DFT results

We ran r2SCAN on wakefieldite (YVO4) and found that its D_calc is 4.24 g cm⁻³, its energy relative to competing phases is -200 meV/atom and its atomisation energy per atom is 6.65 eV atom⁻¹. In experiments on it, the density is 4.22 g/cm³ (298 K). When Rb12O3Br5 (P-62m, #189) is calculated with r2SCAN+rVV10, the bulk elastic modulus is 15 GPa. We ran r2SCAN+rVV10 on the nickel platinum fluoride NiPtF6 (R-3, #148) and found that its enthalpy of formation is -1.85 eV atom⁻¹. We ran HSE06 on In12V(PF6)11F6 (P-3m1, #164) and found that its calculated VBM–CBM gap is 1.97 eV. We ran r2SCAN on Ba6SrZr(BO3)6 (R-3, #148) and found that its elongation of the equilibrium crystal shape is 1.17, its flatness of the crystal's equilibrium form is 1, its surface area fraction of the dominant form on the equilibrium crystal shape is 47 %, its Wulff-shape surface energy Σγ_hkl A_hkl/ΣA_hkl is 0.81 J m⁻², its formation energy at a particle size of 5 nm is -3.007 eV atom⁻¹ and its Wulff shape sphericity Ψ is 0.924. When intermetallic ZrW24Mo7 (Fm-3m, #225) is calculated with r2SCAN, the bulk elastic modulus is 300 GPa. When Rb2C2O4 (Pbam) is calculated with r2SCAN+rVV10, the V/N is 15.6 Å^3/atom. Measurements on it find a volume of 16.09 Å³/atom (diffraction). When Ba3Er2O5Te (P4/mmm, #123) is calculated with r2SCAN, the V/N is 20.7 Å^3/atom. We ran r2SCAN on the (11-2) intermetallic Ta4Nb4Ru surface (C2/m, #12) and found that its surface energy σ is 2.75 J m⁻². We ran r2SCAN+U on SrNi2(AsO4)2 (I41cd) and found that its D_calc is 5.27 g cm⁻³ and its energy relative to competing phases is -19 meV/atom. When Ta6Cr3Co3C2 (Imm2) is calculated with r2SCAN, the largest site-resolved magnetic moment is 1.65 μ_B, the J_s is 0.31 T and the magnitude of the spin polarization at the Fermi level is 12 %. We ran HSE06 on Ga2Se5 (C2/m) and found that its calculated minimum direct band gap is 2.25 eV and its calculated E_gap with SO coupling is 1.83 eV.